DFT results

compound  symmetry  system  method  average volume per atom [Å³/atom]  experimental value
CdZn5S6  P3m1  -  PW91  21.4  -
Co₂Ge₃Ni₂Si  Pm  -  PET-OMat-S (machine-learned potential)  13.1  -
GaS₆Ti₂Tl  Pmm2  -  DFT-PBEsol  24.1  -
BaO₆SrTi₂  Cm  -  DFT-PBEsol  12.3  -
α-quartz SiO2  P3221  -2.4% biaxial strain in the (0001) plane  Tersoff (force field)  13.4  unstrained SiO2 (P3221): volume = 12.56 Å³/atom (diffraction)
cubic CaO₃Ti  -  -  DFT-PBEsol  11.3  CaO3Ti (Pnma): volume = 11.18 Å³/atom (298 K, diffraction)
C₂Nb₂Sr  P2/m  -  DFT-PBEsol  17.0  -
Hf₂O₈SiTi  Cmm2  -  MACE-MPA-0 (machine-learned potential)  10.9  -
CoNiSi₂  P4/mmm  -  SCAN  10.4  -
O₄SiTi  Cmmm  -2.25% biaxial strain in the (010) plane  rigid-ion Morse (force field)  9.1  -
AgCu  P4/mmm  +3% uniaxial strain along [001]  EAM (force field)  14.8  -
Cd₅SSe₅Zn  Cm  +1.2% uniaxial strain along [010]  PET-OMat-S (machine-learned potential)  28.3  -